GaZrAsO$_{6}$ [P312]
functional: DFT-HSE06
calculated energy band gap: 4.9 eV

Mg4Co2TiO8 [I4/mmm]
functional: DFT-HSE06
calculated energy band gap: 3.8 eV

GdTiTaO$_{6}$ [Pna2$_{1}$]
functional: DFT-r2SCAN
calculated energy band gap: 3.6 eV

MgSi$_{2}$O$_{5}$ [Pbcn]
functional: an optimally tuned hybrid
calculated energy band gap: 9.1 eV

AgAl$_{5}$Te$_{2}$Se$_{6}$ [P2]
functional: DFT-HSE06
calculated energy band gap: 2.2 eV

BaSr3Mg8N8 [P2/m]
functional: DFT-HSE06
calculated energy band gap: 2.4 eV

YNb$_{3}$O$_{6}$ [P6$_{3}$22]
functional: DD-RSH-CAM with spin-orbit coupling
calculated energy band gap: 2.3 eV

2H β-GaSe
functional: HSE06+D3
calculated energy band gap: 1.7 eV
experiment: band gap = 2.0 eV

MgUZr22O24N16 [Pm]
functional: r²SCANh
calculated energy band gap: 2.7 eV

AgBeGeLiS4 [Pc, no. 7]
functional: DFT-HSE06
calculated energy band gap: 3.2 eV

Bi$_{8}$Se [P$\bar{3}$m1]
functional: r²SCAN+rVV10
calculated energy band gap: 0.0 eV

CaBi$_{7}$Cu$_{7}$TcO$_{8}$Se$_{8}$ [Pm]
functional: DFT-HSE06
calculated energy band gap: 0.9 eV

KNiBO3 [P213]
functional: r²SCAN+U
calculated energy band gap: 3.5 eV

Sc$_{2}$Ga$_{2}$Al$_{5}$ [P4/mmm]
functional: DFT-r2SCAN
calculated energy band gap: 0.0 eV

LiAl$_{5}$Sb$_{5}$I [Pmn2$_{1}$]
functional: HSEsol
calculated energy band gap: 1.7 eV

CaLu$_{2}$ZrSeS$_{5}$ [Cm]
functional: an optimally tuned hybrid with spin-orbit coupling
calculated energy band gap: 2.7 eV

PbLaS [P4/nmm]
functional: HSE06 with spin-orbit coupling
calculated energy band gap: 0.0 eV

Y2Al2C3 [R-3m], start: HSE06
functional: GW (G0W0@HSE06)
calculated energy band gap: 0.4 eV

In$_{12}$Ga$_{11}$Si$_{2}$P$_{23}$ [P3m1]
functional: DFT-HSE06
calculated energy band gap: 0.5 eV

Na$_{6}$Ag$_{4}$Mg$_{5}$Si$_{5}$O$_{20}$ [Pc]
functional: DFT-HSE06
calculated energy band gap: 3.5 eV

K$_{2}$Y$_{3}$BO$_{4}$N$_{2}$ [R$\bar{3}$m]
functional: DD-r²SCANH with spin-orbit coupling
calculated energy band gap: 5.7 eV

ordered Ba$_{0.125}$Ca$_{0.875}$NbF$_{6}$ [P1]
functional: DFT-HSE06
calculated energy band gap: 2.3 eV

pyrochlore Lu$_{2}$Pt$_{2}$O$_{7}$
functional: DFT-HSE06
calculated energy band gap: 3.3 eV

PdGeSb [P213]
functional: DFT-r2SCAN
calculated energy band gap: 0.0 eV

LiCa$_{5}$V$_{3}$O$_{9}$ [C2/m]
functional: DFT-HSE06
calculated energy band gap: 0.9 eV

fergusonite-type NdTaO$_{4}$
functional: DFT-HSE06
remark: 4f levels left out
calculated energy band gap: 5.7 eV

YAgTh$_{2}$Te$_{6}$ [C2/m]
functional: r²SCAN+D4
calculated energy band gap: 1.6 eV

CaCdIn(OH)S$_{3}$ [R$\bar{3}$m]
functional: HSEsol
calculated energy band gap: 2.2 eV

Sc$_{4}$GaS$_{2}$ [Cmcm]
functional: DFT-r2SCAN
calculated energy band gap: 0.0 eV

NbFeOsAl [F$\bar{4}$3m]
functional: r²SCANh
calculated energy band gap: 0.8 eV

GdSb$_{18}$As$_{5}$S$_{36}$ [P1]
functional: r²SCAN+rVV10
calculated energy band gap: 1.5 eV

scheelite-type ZrGeO$_{4}$
functional: DFT-HSE06
calculated energy band gap: 5.8 eV